Calculations on ordered PtGe0.5Si0.5 [Pmn21] with DFT-PBEsol yield a longest distance from Pt to its first shell of neighbours of 3.060 Å.
With PBE+D3(BJ), we obtain for ZrPt3Se5Te3 [P3m1] (+2% equibiaxial strain in (0001)) a density of states within about 0.4 eV of the Fermi level of 0.342 states/eV per atom, an energy relative to the unstrained cell of 8.419 meV/atom and a mean in-plane stress, positive in tension of 2.921 GPa.
With DFT-PBEsol, we obtain for perovskite KMgF3 [Pm-3m] (uniaxially strained by +1.5% along [110]) a static dielectric constant of 6.9. Measurements on unstrained KMgF3 (Pm-3m) find a static permittivity of 5.39 (single crystal, infrared reflectivity at room temperature).
Calculations on YAl2N3 [C2/c] with DFT-r2SCAN yield a volume of 10.9 Å³ per atom.
With PBE+U, we obtain for MgMn4O9 [P4/n] a largest spin moment on one atom of 3.790 μB.
Calculations on ZnSnO2 [Pmm2] (P = 6 GPa) with PBE0@PBE yield a calculated smallest direct gap of 2.285 eV.
With DFT-PBE, we obtain for ordered Mg0.4Zn0.6O [R3m] (-3% axial strain along [0001] at fixed cross-section) a hole mass (harmonic mean over directions) of 0.833 m_e, an energy relative to the unstrained cell of 8.407 meV/atom and a uniaxial stress, positive in tension of -6.563 GPa.
With PET-OMat-S (machine-learned potential), we obtain for BiS2 [Pa-3] (remark: doubtful: it includes the strain energy of another functional's geometry) a formation energy of 0.02 eV per atom.
Calculations on Ti2NbN3 [Immm] ((001)-plane biaxial strain: +2.25%, cell clamped out of plane) with DFT-r2SCAN yield a mean distance to the nearest neighbour of 2.152 Å, a shortest distance from Nb to its first shell of neighbours of 2.200 Å and a longest distance from Nb to its first shell of neighbours of 2.220 Å.
Calculations on Sr2ZrTiO6 [P4/mcc] with DFT-r2SCAN yield a calculated band gap of 3.05 eV.
With DFT (LDA), we obtain for Ir a bulk modulus of 406 GPa. As measured, it has a bulk modulus of 355 GPa.
With DFT-PBEsol, we obtain for InGa2As3 [C2221] a density of 5.431 g/cm³, a mean distance to the nearest neighbour of 2.484 Å, a lattice constant a of 5.814 Å, a lattice constant b of 17.37 Å and a lattice constant c of 5.801 Å.
Calculations on ordered W0.25Mo0.75N [P-6m2] with DFT-PBEsol yield a density of states within about 0.2 eV of the Fermi level of 0.356 states/eV per atom.
Calculations on Ti3AlC2 MAX phase (-3% equibiaxial strain in (0001)) with DFT-PBEsol (remark: doubtful: the average over energy may be far from the value at the Fermi level itself, and can even change the other way) yield a density of states within about 0.4 eV of the Fermi level of 0.348 states/eV per atom.
Calculations on Cd3SeTe2 [Imm2] (+2.25% equibiaxial strain in (001)) with bond-order (force field) yield an energy relative to the unstrained cell of 5.319 meV/atom and a mean in-plane stress, positive in tension of 1.186 GPa.
Calculations on a freestanding sheet of Cu2TeS4 with HSEsol (remark: doubtful: the step to a band edge, which was taken from another method's bands, may not hold here) yield an electron affinity of 4.99 eV.
With PET-OMat-S (machine-learned potential), we obtain for TiSi3O8 [R3m] (P = 1.5 GPa) a volume of 18.8 Å³ per atom.
Calculations on ordered Ba0.5Sr0.5O [Imma] (atomic ordering with P-1 symmetry) with DFT (LDA) yield a calculated band gap of 1.86 eV.
Calculations on ordered In0.625Ga0.375Se0.75S0.25 [P3m1] with DFT (LDA) yield a hole mass (harmonic mean over directions) of 0.120 m_e.
With DFT-PBEsol, we obtain for Ga2AlPAs2 [I-4m2] a hole mass (harmonic mean over directions) of 0.171 m_e, a shear modulus (Hill average) of 44.60 GPa, a Young's modulus (Hill average) of 111.7 GPa, an elastic constant C11 of 142.9 GPa and an elastic constant C12 of 27.36 GPa.
Calculations on NbMoCu3Al3 [Pm] (+3% shear strain between [100] and [010]) with DFT-PBE yield a calculated band gap of 0.00 eV.
With PBE+U, we obtain for BaCo2Si2O8 [P1] a calculated gap between filled and empty bands at the mesh's k-points, which can be wider than the band gap (0 if under 0.1 eV) of 1.47 eV.
With WC, we obtain for PtCuSn2 [Pnnm] (+3% equibiaxial strain in (001)) a calculated band gap of 0.00 eV.
Calculations on Sr3Hf2SnO9 [P4/mmm] with DFT-r2SCAN yield a hole mass (harmonic mean over directions) of 1.329 m_e.
With PET-OMat-S (machine-learned potential), we obtain for FeCu3 [P4/mmm] a formation energy of 0.08 eV per atom.
Calculations on ordered W0.75Mo0.25S2 [Imm2] (uniaxially strained by -2% along [100]) with PBE+D3(BJ) yield a lattice constant a of 3.090 Å, a lattice constant b of 24.29 Å, a lattice constant c of 5.483 Å, a density of 7.296 g/cm³, a mean distance to the nearest neighbour of 2.395 Å and a shortest distance from S to its first shell of neighbours of 2.391 Å.
Calculations on Cd3MnTe4 [Pmm2] (+1.5% equibiaxial strain in (001)) with DFT (LDA) yield an electron effective mass of 0.11 electron masses.
With PBE0@PBE, we obtain for InGaP2 [Cm] a calculated smallest direct gap of 2.149 eV. When Ga0.5In0.5P (alloy, F-43m) is measured, the band gap is 1.9 eV (298 K, direct, random alloy (disordered Ga/In)).
With DFT-PBEsol, we obtain for KScHf2O6 [Amm2] (at 8 GPa) a lattice constant a of 8.041 Å, a lattice constant b of 5.564 Å, a lattice constant c of 5.765 Å, a density of 6.915 g/cm³, a mean distance to the nearest neighbour of 2.063 Å and a mean distance from the Sc site to its 12 nearest neighbours of 2.698 Å.
With DFT-PBE, we obtain for Co2NiMn [I4/mmm] (remark: doubtful) a density of states within about 0.2 eV of the Fermi level of 1.347 states/eV per atom and a spin polarisation near the Fermi level of -43.25 %.
With DFT-PBE, we obtain for Cs2TlFeF6 [Fm-3m] (remark: doubtful) a calculated band gap of 0.89 eV.
Calculations on Cu2ZrP2 [P-3m1] (+1.6% equibiaxial strain in (0001)) with MACE-MPA-0 (machine-learned potential) yield an energy relative to the unstrained cell of 5.954 meV/atom and a mean in-plane stress, positive in tension of 3.752 GPa.